At the HSE06@PBE level, the (10-10) face of Ga3AlIn2N6 (space group P31m, trigonal) (9.9 Å slab) shows a calculated Eg (direct) of 2.366 eV.
According to HSEsol, ordered In0.75Ga0.25Te (space group I-42m, tetragonal) has a calculated band-gap energy of 0.3 eV.
At the PBEsol+D3(BJ) level, Ca3GeO (space group Imma) (remark: doubtful: the gap is so narrow that the bands may be crossed or inverted) shows a calculated band-gap energy of 0.0 eV. In the lab, it shows a band gap of 0.8 eV (powder, diffuse reflectance).
According to DFT-PBEsol, Al2Ga2As3Sb (space group Pmm2, orthorhombic) has a longitudinal sound speed in the polycrystalline material of 5.001 km s⁻¹, a polycrystalline transverse sound velocity of 2.854 km s⁻¹ and a θD from elastic constants of 326.2 K.